Hf2Ge (#140) (under uniaxial strain of +3% in the [110] direction) was studied in vdW-DF3-opt1, where its calculated energy gap equals 0.00 eV. Experimentally, unstrained Hf2Ge (I4/mcm) has a band gap of 0 eV (metallic, no gap).
Within hybrid DFT (HSE06), Cu2Ga2STe3 (Pc) (P1 order with 42% unlike pairs) is found to have a calculated energy gap of 1.03 eV.
Within DFT-PBEsol, Ca2SrAl2As4 (C2/m) is found to have a calculated energy gap of 0.00 eV.
Within r2SCAN-L, LaLu2O4 (#63) is found to have a calculated energy gap of 0.00 eV.
Within SCAN, BaBi2HfO6 (#146) (in the SrBi2HfO6 lattice) is found to have a calculated energy gap of 3.20 eV.
CdRhTe (#216) was studied in hybrid DFT (HSE06), where its calculated energy gap equals 0.00 eV.
Within M08-SO, C5RuSe5 (#15) (at a pressure of 8 GPa) is found to have a calculated energy gap of 3.14 eV.
Within TM, BaMgZn2 (#160) is found to have a calculated energy gap of 0.00 eV.
W2Co2NiRh (#5) (biaxial ε∥ = -0.8%, (001) plane) was studied in hybrid DFT (HSE06), where its calculated energy gap equals 0.00 eV.
Ta3O8 (#51) (under uniaxial strain of +1.5% in the [010] direction) was studied in vdW-DF3-opt2, where its calculated energy gap equals 0.00 eV.
Within HISS, Ni3Co (#194) (under biaxial strain of +2.4% in the (0001) plane, other dimensions fixed) is found to have a calculated energy gap of 0.00 eV.
stannite Cu2ZnSiS4 (I-42m) was studied in B3PW91, where its calculated energy gap equals 2.87 eV. When Cu2ZnSiS4 (orthorhombic, wurtzite-derived, Pmn21) is measured, the band gap is 3.04 eV.
ordered Ta0.4Nb0.6 (#139) (in the Ta2Mo3 lattice) was studied in r2SCAN+SOC, where its calculated energy gap equals 0.00 eV.
Within GW (G₀W₀@PBEsol), In2CaF4 (#139) is found to have a calculated energy gap of 2.39 eV.
Within optB88-vdW, La2Pd4Al3Si (P-4m2) (+2.4% biaxial strain in the (100) plane) is found to have a calculated energy gap of 0.00 eV.
Within DFT (r2SCAN), Ru4IrCo (P3m1) (-1.6% uniaxial strain along [11-20]) is found to have a calculated energy gap of 0.00 eV.